Simulation summary

CoNiAl2 (P4/mmm, #123) | SCAN | near-Fermi-level density of states (DOS, window half-width ≈ 0.2 eV) 0.352 states/eV per atom | mean Fermi velocity ⟨vF⟩ 6.528 10⁵ m/s | electron spin polarization in an energy window around EF 16.00 % | largest atomic spin magnetic moment 0.811 μ_B
HfZrN2O (Cm), +1.5% biaxial strain in the (010) plane | GGA-PBEsol | hole effective mass (harmonic mean over directions) 0.903 m_0 | ΔE vs. the undeformed cell 7.005 meV/atom | mean in-plane stress (negative in compression) 6.513 GPa
ordered InP0.5As0.5 (P-4m2, #115) | GFN1-xTB (tight binding) | volume per atom 27 A^3/atom
CdIn (Pmmn, #59), -4.5% biaxial strain in the (001) plane, other dimensions held | GGA-PBEsol (remark: doubtful) | mean Fermi velocity ⟨vF⟩ 12.46 10⁵ m/s | ΔE vs. the undeformed cell 40.84 meV/atom
GeTeO4 (Cmmm) | MACE-MPA-0 (machine-learned potential) | volume per atom 12 A^3/atom
PbAl2ZrO6 (R32, #155) | RPBE | calculated direct band gap 2.803 eV
Li2AuGa (F-43m), at 5 GPa | r²SCAN | volume per atom 14 A^3/atom [measured: Li2AuGa (F-43m) at ambient pressure: volume 14.81 Å³/atom (diffraction)]
Cs2SiP2 (Ibam, #72), -1.5% uniaxial strain along [010] | GGA-PBEsol | lattice parameter a 7.428 angstrom | b 13.86 angstrom | length of lattice vector c 6.145 angstrom | density ρ 3.736 g/cc | ⟨dNN⟩ 2.747 angstrom | shortest Si–neighbor distance in the first coordination shell 2.279 angstrom [measured: Cs2SiP2 (Ibam): a = 7.462, b = 14.127, c = 6.196 Å (diffraction, on the paper's own axes)]
BiSb (bismuth antimonide) (Fm-3m, #225) | GGA-PBEsol | volume per atom 31 A^3/atom
trigonal Te (P3121), +1.5% biaxial strain in the (10-10) plane, other dimensions held | PBEsol+D3 | lowest q = 0 optical phonon frequency ν_opt (minus sign if imaginary) 71.08 cm⁻¹
marcasite-type RuTe2 (Pnnm) | GGA-PBE | volume per atom 24 A^3/atom [measured: volume 22.66 Å³/atom (diffraction)]
ordered WSe1.5Te0.5, two-dimensional crystal, +1.5% uniaxial strain in its plane, at right angles to a shortest lattice vector | PBE0@PBE | calculated energy band gap 2.4 eV
ordered InP0.5Sb0.5 (R3m, #160), at 4 GPa | GGA-PBE (remark: doubtful) | near-Fermi-level density of states (DOS, window half-width ≈ 0.2 eV) 0.033 states/eV per atom
InB5N5Sb (P3m1, #156) | rVV10 | near-Fermi-level density of states (DOS, window half-width ≈ 0.4 eV) 0.194 states/eV per atom
PbI2 (lead(II) iodide), two-dimensional crystal | GGA-PBEsol | calculated energy band gap 2.4 eV
anti-Ruddlesden-Popper Sr4Sb2O | GGA-PBEsol | volume per atom 30 A^3/atom
Se (selenium) (C2/m, #12) | PBEsol+D3(BJ) | volume per atom 21 A^3/atom [measured: Se (P21/c): volume 30.28 Å³/atom (diffraction)]
RbSrBr2I (P4/mmm, #123) | PBE+D3(BJ) | bulk modulus B 17 GPa
ordered Mg0.75Zn0.25O (R-3m, #166) | PBE+D4 | volume per atom 10 A^3/atom
MnCu2S3O9 (P-1, #2) | r²SCAN | magnetization M 0.3 μ_B/atom
ReTeSe, two-dimensional crystal | r²SCAN | electron work function 4.2 eV
SrTaP2Cl (Ima2, #46), +3.6% biaxial strain in the (001) plane | r²SCAN (remark: doubtful) | near-Fermi-level density of states (DOS, window half-width ≈ 0.2 eV) 0.068 states/eV per atom
ordered MnIrSn0.5Si0.5 (Pmn2_1, #31), +2% biaxial strain in the (001) plane, other dimensions held | GGA-PBE | ⟨dNN⟩ 2.538 angstrom | shortest Sn–neighbor distance in the first coordination shell 2.615 angstrom | longest Sn bond length in the first coordination shell 2.946 angstrom
Sc5Y2N7 (C2/m) | PET-OMAD-S (machine-learned potential) | bulk modulus B 188 GPa